First-principles data

Within HSE06, InGaS3 [P-1] is found to have a calculated direct gap Eg^dir of 3.07 eV. Experiment gives InGaS3 (P61) a band gap of 2.73 eV (imaging spectroscopic ellipsometry).